Within rev-vdW-DF2, AlB3In2P6 [No. 174] is found to have an enthalpy of formation of 0.2 eV per atom.
Within r2SCAN, C6Si5V [No. 156] is found to have a net magnetization of 0.1 Bohr magnetons per atom.
Within MACE-MPA-0 (machine-learned potential), IrRu3 [No. 25] is found to have an enthalpy of formation of 0.0 eV per atom.
indium(III) telluride (In2Te3) [No. 44] (+3% uniaxial strain along [001]) was studied in PBE, where its volume per atom equals 39 Å3/atom. Experiment gives unstrained In2Te3 (F-43m) a volume of 35.18 Å³/atom (diffraction).
Within HSE06@PBE, a 2D slab of molybdenum dibromide dioxide (MoO2Br2) (+1% biaxial strain in its plane) is found to have a theoretical bandgap of 2.8 eV.
Cu3NbTi2 [No. 156] (at 15 GPa) was studied in r2SCAN, where its theoretical bandgap equals 0.0 eV.
cadmium sulfide (CdS) [No. 194] was studied in PBE+D3(BJ), where its mass density equals 5.900 g/cm^3, its mean distance to the closest neighbouring atom equals 2.730 Å, its length of lattice vector a equals 3.824 Å, its c lattice constant equals 6.422 Å and its shortest distance between cadmium and a neighbouring atom equals 2.730 Å. When CdS (wurtzite, zincblende) is measured, the density is 4.82 g/cm³ (300 K).
ordered Sn0.5Ge0.2Si0.3 [No. 160] was studied in GFN1-xTB (tight binding), where its minimum optical phonon frequency ω_min at the Γ point (imaginary modes negative) equals 19.63 cm⁻¹.
Within PBEsol, ScVSiGe [Pmc21] (-0.8% biaxial strain in the (100) plane) is found to have a N(E) within ~0.2 eV of EF of 0.388 states/eV per atom, an elastic strain energy of 1.342 meV per atom and an average in-plane stress (tensile positive) of -1.720 GPa.
Within PBE, O6PbSrZr2 [No. 25] (-1.6% biaxial strain in the (010) plane) is found to have a length of lattice vector a of 4.080 Å, a b of 8.418 Å, a c lattice constant of 4.196 Å, a mass density of 6.605 g/cm^3, a mean distance to the closest neighbouring atom of 2.153 Å and a shortest O nearest-neighbour distance of 1.989 Å.
Within PBE, AgBiCuNi [No. 216] (remark: without LO-TO splitting) is found to have a highest-frequency Γ mode without LO–TO splitting of 131 cm⁻¹.
Within PBE, CGePbSn [No. 115] (-2.4% biaxial strain in the (001) plane) is found to have a volume per atom of 24 Å3/atom.